Computed values

With r²SCAN, we obtain for a (100) slab of Ge₂Pd₂Pt in Cmc2₁, No. 36 (3.8 Å thick film) a calculated VBM–CBM gap of 0.0 eV. With r²SCAN, we obtain for AlFe₂W in P4/mmm, No. 123 an average volume per atom of 12 Å^3/atom. With PBEsol+DMFT, we obtain for AgCr₂CuS₆Sb in C2, No. 5 a largest persistent d-electron local moment in the paramagnet of 2.946 Bohr magnetons and a max. instantaneous d moment of 3.194 Bohr magnetons. With GGA-PBEsol, we obtain for FeGa2Al6 in P-62m (remark: without LO-TO splitting) a top zone-centre optical mode of 325 1/cm. Calculations on the (001) surface of TaRu2 in I41/amd (12.0 Å film) with GGA-PBEsol yield a DOS within ~0.2 eV of EF of 0.920 states/eV per atom. With r2SCAN+D3(BJ), we obtain for bromine at the selenium position (Br_Se) (site 1 of 4) in 4Ha-NbSe₂ (substituted fraction x = 1/24) a DOS within ~0.4 eV of EF of 0.707 states/eV per atom. Calculations on boron at the iron position (B_Fe) (site 1 of 2) in Fe₃O₄ in Amm2, No. 38 (substituted fraction x = 1/18) with r²SCAN yield a substitution energy of 0.3 eV. With r2SCAN+rVV10, we obtain for the (110) surface of MgTiAuAg in F-43m (11.4 Å film) a γ_surf of 1.5 J m⁻². With SevenNet-0+D3(BJ) (machine-learned potential), we obtain for HAlSeO5 in C2/c a formation energy of -1.5 eV/atom. Calculations on In₃S₆Sc in P2₁/m, No. 11 with HISS yield a calculated widest band gap in the vicinity of the Fermi level of 2.533 eV and a calculated energy separation between the highest filled and lowest empty states of 2.533 eV. With r²SCAN, we obtain for As₂MnPdSr in I4̄m2, No. 119 a formation energy of -0.8 eV/atom. With HSE06, we obtain for a neutral Sc vacancy in ScPt2Zn3 in P6/mmm (36-atom cell) a DOS within ~0.4 eV of EF of 0.380 states/eV per atom. Calculations on a neutral Re-on-Se antisite (next to 3 Mo) in Mo3ReS4Se4 in Imm2 (24-atom cell) with GFN1-xTB (tight binding) (remark: doubtful: it relaxed to a cell whose proportions differ from the given one's by over 8%) yield a DOS within ~0.4 eV of EF of 0.560 states/eV per atom. Calculations on a (010) slab of Hf₃NZr₆ in Cmc2₁, No. 36 (8.4 Å thick film) with HSE06 yield a work function Φ of 3.4 eV. Calculations on a sheet of HgIrCl6 in C2 (1 layer) with vdW-DF-cx yield a work function Φ of 6.7 eV. With r²SCAN, we obtain for a neutral tin-site vacancy (V_Sn) (site 5 of 7) in Si₉Sn₇ in Cm, No. 8 (supercell of 48 atoms, under silicon-rich conditions) (remark: doubtful: a label or description may not fit the structure that was computed) an E_form of 1.0 eV. With GGA-PBEsol, we obtain for the (110) surface of UCo in I213 (13.2 Å film) a mean distance to the closest neighbouring atom of 2.545 Å, an extent of the slab's atomic coordinates along the surface normal of 11.40 Å and a shortest interatomic distance of 2.496 Å. With r²SCAN, we obtain for Co₄P₄Se₃Te in Pc, No. 7 a directionally averaged hole effective mass (harmonic mean) of 0.525 m₀, a Voigt–Reuss–Hill shear modulus of 106.3 GPa, a Hill Young's modulus EH of 251.1 GPa, an enthalpy of mixing ΔH_mix from the Pbca end members CoPSe and CoPTe of 20.51 meV atom⁻¹, a Poisson's ratio from the Hill-averaged bulk and shear moduli of 0.181 and a longitudinal sound speed in the polycrystalline material of 6.457 km/s. With GGA-PBEsol, we obtain for a (010) slab of BiLuO₆Sr₂ in P2₁/c, No. 14 (5.9 Å thick film) a γ_surf of 1.1 J m⁻². With r²SCAN, we obtain for Ba₄I₂STe in Cmmm, No. 65 a unit-cell edge length a of 9.683 Å, a b of 13.67 Å, a c-axis length of 4.819 Å, a D_calc of 5.011 g/cm³, a mean distance to the closest neighbouring atom of 3.341 Å and a mean bond length at the S site for 6-fold coordination of 3.271 Å. With HSE06, we obtain for As₂HfP₂Zr₅ in Cm, No. 8 a calculated VBM–CBM gap of 0.0 eV. With MACE-MPA-0 (machine-learned potential), we obtain for Co₃Mo₂Si₄ in Imm2, No. 44 an average volume per atom of 14 Å^3/atom. Calculations on Ge₂SnTe₄ in C2/m, No. 12 with r²SCAN yield a unit-cell edge length a of 15.97 Å, a b of 4.107 Å, a c-axis length of 7.261 Å, a D_calc of 6.033 g/cm³, a mean distance to the closest neighbouring atom of 2.905 Å and an angle β between the conventional lattice vectors a and c of 116.5 degrees. Calculations on a thin (101̄0)-oriented layer of Fe₄MoTa (thickness ~8 Å, Mn replacing the outermost Fe atoms) with GGA-PBEsol yield a mean distance to the closest neighbouring atom of 2.407 Å, a separation of the outermost nuclei along the surface normal of 7.170 Å and a shortest interatomic distance between a substituted site and the remainder of the film of 2.439 Å. Calculations on selenium at the nitrogen position (Se_N) (site 3 of 3) in C₃N₆Y₂ in C2/m, No. 12 (substituted fraction x = 1/18) with LDA (remark: doubtful: it includes the strain energy of another functional's geometry) yield a substitution energy of 4.3 eV. Calculations on a (101̄0) slab of Ge₂RuSc₆ in P6̄2m, No. 189 (18.7 Å thick film) with N12 yield a DOS within ~0.2 eV of EF of 0.911 states/eV per atom. Calculations on CsCo2Se2 in I4/mmm with PBEsol+SOC (remark: doubtful: the result may owe much to the strain of another method's geometry) yield a highest spin moment of any atom of 1.831 Bohr magnetons and a maximum magnitude of the site-projected orbital moment of 0.088 Bohr magnetons. As measured, CsCo2Se2 (I4/mmm) has an ordered moment of 0.52 μB (single crystal, for Co, SQUID-VSM magnetisation). Calculations on NbPdSi in Pnma, No. 62 with r²SCAN yield a DOS within ~0.4 eV of EF of 0.527 states/eV per atom. With GGA-PBEsol, we obtain for monoclinic Bi₂Rh an average volume per atom of 24 Å^3/atom. In experiments on it, the volume is 24.14 Å³/atom (diffraction). With optB88-vdW, we obtain for silicon at the aluminum position (Si_Al) (4-fold site) in Ag₄Al₃La₂Zn in C222, No. 21 (substituted fraction x = 1/9) a DOS within ~0.4 eV of EF of 0.629 states/eV per atom. With GGA-PBEsol, we obtain for neutral indium on the nickel site (In_Ni) (next to 4 In and 8 Ni) in GaInNi₆ in P4/mmm, No. 123 (32 atoms per supercell) (remark: doubtful: a reported test of magnetic order or of stability may not show what is said of it) a cell spin magnetic moment of 3.31 Bohr magnetons. With GGA-PBEsol, we obtain for a (100) slab of ferruccite (BF₄Na) (10.2 Å thick film) an ionisation energy of 9.4 eV.